First-principles data

B2 ScAg (space group Pm-3m), Zr-for-Sc substitution (ZrSc), 1 in 16 by r²SCAN => ΔE_sub 0.80 eV
In₂AlAs₃ (space group I-4m2), (100) slab, 8.4 Å film by PET-OMat-S (machine-learned potential) => γ_surf 0.51 J/m²
KMgBi (space group P4/nmm), (100) surface, 9.7 Å film by HSE06@PBE => theoretical band-gap energy 0.99 eV; vs expt.: bulk KMgBi (P4/nmm): band gap = 0.02 eV (single crystal, 5.2 K, scanning tunnelling spectroscopy)
magnesium acetylide (space group I4/mmm), B-for-C substitution (BC), 1 in 16 by GGA-PBE => total magnetization of the cell 1 Bohr magnetons, maximum local spin moment 0.320 Bohr magnetons
Au₂Cu₅ (space group C2/m), (100) slab, 4.4 Å film by EAM (force field) => γ_surf 1.71 J/m²
ZrW2 (space group I41/amd), neutral Zr vacancy, under -2.4% of biaxial strain in the (001) plane, 24-atom cell, W-rich by PET-OMat-S (machine-learned potential) => defect formation enthalpy ΔHf 4.88 eV
Ta₂VC₃ (space group Immm), (010) slab, 8.7 Å film by r²SCAN => workfunction 3.67 eV
InGa3P3As (space group P3m1), neutral P-on-As antisite, 32-atom cell, from the pure elements by PET-OMAD-S (machine-learned potential) => defect formation enthalpy ΔHf -0.15 eV
HfPt₃S₃Se₅ (space group Pm), two-dimensional crystal, 1 layer by r²SCAN+D3(BJ) => formation energy per atom -0.66 eV atom⁻¹
theta-aluminum oxide by DFT-LDA (remark: doubtful: it includes the strain energy of another functional's geometry) => formation energy per atom -3.40 eV atom⁻¹; vs expt.: Al2O3 (rhombohedral, R-3c): formation enthalpy = -1675.7 kJ/mol (298 K)
zinc silicon nitride (space group P3m1) by GGA-PBE (remark: doubtful: it includes the strain energy of another functional's geometry) => formation energy per atom -0.40 eV atom⁻¹
Zr₂HfTiO₈ (space group Immm) by GW (G₀W₀@PBE) => theoretical band-gap energy 4.20 eV
PbSbS₂Br (space group C2/m), (100) slab, 20.5 Å film by MACE-MPA-0+D3(BJ) (machine-learned potential) => γ_surf 0.39 J/m²
WRuO₄ (space group Cmmm), (100) slab, 13.6 Å film by PW91 => theoretical band-gap energy 0.00 eV
In₂TeSe, two-dimensional crystal by GGA-PBEsol (remark: doubtful) => electron affinity (EA) 4.16 eV
indium monotelluride (space group R3m), two-dimensional crystal, 1 layer by PBE+D3(BJ) (remark: doubtful) => effective mass of electrons 0.15 m_e
1T-HfS2 (space group P-3m1), sheet, 5 layers by HSE06@PBE => electron affinity (EA) 4.88 eV
Pt₃Pd₂ (space group R-3m) by EAM (force field) => average volume per atom 14.8 Å^3/atom
PbFCl (space group P6₃/mmc), (11-20) slab, 6.4 Å film by SevenNet-l3i5 (machine-learned potential) => γ_surf 0.28 J/m²
delafossite CuInO2 (space group R-3m), under -2% of biaxial strain in the (0001) plane by GGA-PBE => lattice parameter a 3.281 angstrom, lattice parameter c 17.77 angstrom; vs expt.: unstrained CuInO2 (3-layer polytype, R-3m): a = 3.29, c = 17.39 Å (powder)
KInSn (space group F-43m), neutral antisite Sn on the In sublattice (SnIn), 24-atom cell by GGA-PBE => mean radial shift ⟨Δr⟩ of the defect's first neighbours (negative if inward) 0.010 angstrom, largest host-atom relaxation distance 0.051 angstrom
In₃GaP₄ (space group Amm2), neutral antisite P on the Ga sublattice (PGa), 32-atom cell, from the pure elements by DFT-LDA (remark: doubtful: it includes the strain energy of another functional's geometry) => defect formation enthalpy ΔHf 2.33 eV
Ti2GeSi3 (space group C2) by GGA-PBEsol => average volume per atom 14.3 Å^3/atom
Cr₂SeTe (space group P4mm), two-dimensional crystal, 3 layers by rev-vdW-DF2 => maximum local spin moment 0.373 Bohr magnetons
Ga₃AsSb₂ (space group Imm2) by PET-MAD-S 1.6 (machine-learned potential) => average volume per atom 26.7 Å^3/atom
fcc titanium, (001) slab, 16.2 Å film by r²SCAN => density of states within about 0.2 eV of the Fermi energy 1.796 states/eV per atom
InSbSe3, sheet by HSE (remark: doubtful) => ionization potential (IP) 6.17 eV
rock-salt LuS (space group Fm-3m), (110) surface, 5.6 Å film by PBE+D3(BJ) (remark: doubtful) => density of states within about 0.2 eV of the Fermi energy 0.683 states/eV per atom
O1-NiO2 (space group P-3m1), neutral O vacancy, 27-atom cell by WC => theoretical widest gap in the density of states around EF 0.504 eV, theoretical gap between the highest occupied and lowest unoccupied levels 0.504 eV
InBP₂ (space group P3m1) by PBE+D3(BJ) (remark: doubtful: it includes the strain energy of another functional's geometry) => formation energy per atom 0.17 eV atom⁻¹
AgP₂BiSe₆ (space group R-3), two-dimensional crystal, 3 layers by DFT-LDA (remark: doubtful) => electron affinity (EA) 4.65 eV
WReS₄ (space group Cm), two-dimensional crystal, 1 layer by optB88-vdW => formation energy per atom -0.67 eV atom⁻¹